Simulation summary

| Compound | Space group | System | Functional | Remark | Result | experiment |
|---|---|---|---|---|---|---|
| YRhAl2 intermetallic | Cmcm | - | DFT-r2SCAN | - | calculated band gap 0.00 eV | - |
| Pb2HgO2Cl2 | C2/m | - | r²SCAN+rVV10 | - | net spin moment 0.00 Bohr magnetons per atom | - |
| CaIrPdSi2 | I-4m2 | (001) surface | DFT-r2SCAN | - | surface formation energy 1.29 J/m^2 | - |
| rocksalt europium(II) sulfide | Fm-3m | - | DFT-r2SCAN | - | crystal density 6.03 g cm⁻³; energy relative to the most stable decomposition products -540 meV atom⁻¹; E_coh per atom 5.02 eV atom⁻¹; density of states at the Fermi level 0.33 per eV per atom | density = 5.75 g/cm³ (cubic), cohesive energy = 204.8 kcal/mol (298 K) |
| cesium protactinium oxide CsPaO3 | Pm-3m | - | DFT-HSE06 | - | calculated band gap 4.80 eV | - |
| thallium copper selenide TlCu3Se2 | C2/m | - | DFT-HSE06 | - | calculated minimum direct band gap 0.92 eV | - |
| silver copper zinc chloride AgCuZnCl4 | Cmcm | - | DFT-r2SCAN | - | crystal density 3.98 g cm⁻³; energy relative to the most stable decomposition products 26 meV atom⁻¹; E_coh per atom 2.82 eV atom⁻¹ | - |
| half-Heusler LaPtBi | F-43m | (210) surface | r²SCAN+rVV10 | - | surface formation energy 1.14 J/m^2 | - |
| lutetium aluminum iodide LuAlI4 | P2/c | - | DFT-r2SCAN | - | crystal density 4.61 g cm⁻³; energy relative to the most stable decomposition products 220 meV atom⁻¹; E_coh per atom 3.15 eV atom⁻¹ | - |
| magnesium defect in AlN | - | - | VASP (PBE+U) | - | defect energy level relative to the valence band maximum 0.7225 eV; emission energy 4.29 eV | - |
| RbLa2H2S2 | P-3m1 | - | DFT-r2SCAN | - | mean atomic volume 24.0 Å3/atom | - |
| B-doped diamond (C) with a dopant concentration of 10^18.82 cm⁻³, annealed at 700 °C after growth at 1700 °C and a hydrogen pressure of 10^−1 bar | - | - | Our DFT code (r²SCAN) | hydrogen from H2 or its compound with the anion, whichever gives it the lower chemical potential; in holes, at the solubility limit | base-10 logarithm of the doping limit per cm³ 20.28 | - |
| Ca2H2S3 | P-3m1 | - | r²SCAN, of the electrons alone, at long wavelengths | - | refr. index 1.916; birefringence Δn 0.069 | - |
| NaHgF3 | Pnma | - | DFT-r2SCAN | - | crystal density 6.31 g cm⁻³; energy relative to the most stable decomposition products 36 meV atom⁻¹; E_coh per atom 2.95 eV atom⁻¹ | - |
| GaP (dopant: Zn, dopant density: 1×10¹⁵/cm³, applied strain: +0.5%) | - | - | VASP (r²SCAN) | - | Eb 53.9 meV; √⟨r²⟩ 2.14 nm | - |
| La2O2Se (lanthanum oxyselenide) | P-3m1 | - | DFT-r2SCAN | - | enthalpy of formation -3.40 eV atom⁻¹ | - |
| CuBr with 10% CuI, doped with 10^16.5 cm⁻³ Li, grown at 190 °C with anion share 1 | - | - | HSE (33% exact exchange) defect energies in mass action | - | log10 of the free hole concentration p in cm⁻³ 19.19; log₁₀(solubility/cm⁻³) 21.47; supersaturation of the dopant -0.457 eV | - |
| PbZrSi2O8 | C2/m | - | r²SCAN+rVV10 | - | crystal density 5.97 g cm⁻³; E_coh per atom 6.16 eV atom⁻¹ | - |
| Zr2CBi2 | P-3m1 | - | DFT-r2SCAN | - | mean atomic volume 23.2 Å3/atom | - |
| SrEuO2 | R-3m | - | DFT-r2SCAN | - | equilibrium crystal shape (ECS) elongation 1.01; degree of flatness of the equilibrium particle shape 1; Wulff area ratio A_{hkl}/A_total for the dominant form 99 %; average surface energy γ_avg of the Wulff particle 0.59 J/m^2; nanoparticle formation energy (size 5 nm) -2.891 eV atom⁻¹; Wulff shape sphericity Ψ 0.81 | - |
| LiPt intermetallic | Pm-3m | - | r²SCAN+rVV10 | - | mean atomic volume 12.3 Å3/atom | LiPt (P-6m2): volume = 13.62 Å³/atom (diffraction) |
| SbAsSe3 | P2_1/c | - | r²SCAN+rVV10 | - | net spin moment 0.00 Bohr magnetons per atom | - |
| DyBi3O6 | R-3 | - | DFT-r2SCAN | - | enthalpy of formation -1.87 eV atom⁻¹ | - |
| PrCo2Ga7 intermetallic | I4/mmm | (001)-oriented surface | RPBE | - | carbon adsorption energy calculated with the RPBE functional 3.32 eV; ΔE_CH3* (RPBE) 0.78 eV; difference in adsorption energy (C minus CH3) calculated with the RPBE functional 2.54 eV | - |